First-principles data

Calculations on orthorhombic V6Mo3MnCr2 [#65] (+2.4% [010] uniaxial strain, lateral dimensions fixed) with HSE06 yield a calculated electronic band gap of 0.0 eV. Calculations on rhombohedral Sr2PdCu [#160] with MS0 yield a calculated electronic band gap of 0.0 eV. Calculations on orthorhombic PtAuCuZn [#47] with rMS-RPBEl yield a calculated electronic band gap of 0.0 eV. Calculations on monoclinic NaNbOCl4 [#5] with r2SCAN+D3(BJ) yield a calculated electronic band gap of 2.7 eV. Calculations on tetragonal YAgO [#129] (lattice parameters set to LaAgO values) with HSE06 yield a calculated electronic band gap of 0.0 eV. With HISS, we obtain for hexagonal CuAl5 [#189] a calculated electronic band gap of 0.0 eV. With MS-PBEl, we obtain for tetragonal Ba2CdWO6 [#87] a calculated electronic band gap of 3.4 eV. With HSE06, we obtain for cubic V6RhNi [#200] a calculated electronic band gap of 0.0 eV. With r2SCAN, we obtain for rhombohedral RaSrBiAsO6 [#146] a calculated electronic band gap of 2.1 eV. With HSE06, we obtain for CuAgCl2 [P-4m2] a calculated electronic band gap of 2.0 eV. With HSE06, we obtain for Pb2CdSnTe4 [R3m] a calculated electronic band gap of 0.5 eV. With WC, we obtain for hexagonal CoAl2Si [#194] a calculated electronic band gap of 0.0 eV. With r2SCAN, we obtain for orthorhombic Cu2SiS3 [#36] a calculated electronic band gap of 1.5 eV. When Cu2SiS3 (phase not stated) is measured, the band gap is 2.56 eV. Calculations on tetragonal ordered Sn0.3Si0.7 [#119] (ε_biax = -0.5% in the (001) plane) with r2SCAN yield a calculated electronic band gap of 0.0 eV. Calculations on hexagonal TaRu2 [#194] with r2SCAN yield a calculated electronic band gap of 0.0 eV. Calculations on SnSi3GeO9 [C2] with r2SCAN yield a calculated electronic band gap of 3.9 eV. With HSE06, we obtain for rhombohedral Na2PbHgCl6 [#146] a calculated electronic band gap of 3.3 eV. Calculations on SrAuCuGe2 [I-4m2] (+2.25% biaxial strain in the (001) plane, other dimensions held) with HSE12 yield a calculated electronic band gap of 0.0 eV. Calculations on Mg3N2 [P63/mmc] (-2.25% biaxial strain in the (0001) plane) with HSE12 yield a calculated electronic band gap of 3.0 eV. In the lab, unstrained Mg3N2 (Ia-3) shows a band gap of 2.8 eV. Calculations on Mg3ZrCu4 [Im-3m] with HISS+SOC yield a calculated electronic band gap of 0.0 eV. With optB86b-vdW+U, we obtain for Zn2GaPN4 [I-4] a calculated electronic band gap of 2.8 eV. With DD-RSH-CAM, we obtain for monoclinic KLiSnS2 [#12] (at 1 gigapascals) a calculated electronic band gap of 3.1 eV. With r2SCAN, we obtain for orthorhombic ordered Sc0.5Al0.5N [#59] (+3% [100] uniaxial strain, lateral dimensions fixed) a calculated electronic band gap of 1.3 eV. Calculations on cubic BeO [#225] with HSE06 yield a calculated electronic band gap of 10.3 eV. Experimentally, BeO (P63mc) has a band gap of 10.6 eV. With LDA, we obtain for Al5P4As [I-4] a calculated electronic band gap of 1.4 eV. Calculations on tetragonal SrCa2Si [#123] with r2SCAN yield a calculated electronic band gap of 0.0 eV. Calculations on vacancy-ordered double perovskite Cs2ZrBr6 [#225] with GW (G0W0 from r2SCAN) yield a calculated electronic band gap of 5.2 eV. When Cs2ZrBr6 (Fm-3m) is measured, the optical gap is 3.76 eV (nanostructure, UV-visible absorption onset). With AM05, we obtain for tetragonal Na2HgSiS4 [#121] (uniaxial strain ∥ [110]: -4.5%) a calculated electronic band gap of 1.4 eV. Calculations on NaLi2MoF6 [R-3] (-1.5% uniaxial strain along [0001]) with LC-ωPBE yield a calculated electronic band gap of 10.7 eV. Calculations on IrPt2Al2 [P-3m1] (at 10 GPa) with vdW-DF-cx yield a calculated electronic band gap of 0.0 eV. With optB86b-vdW, we obtain for monoclinic ordered In0.5Ga0.5I3 [#5] (lattice parameters set to InGaAt6 values) a calculated electronic band gap of 1.3 eV. Calculations on cubic LiNi2Si [#225] with AM05 yield a calculated electronic band gap of 0.0 eV.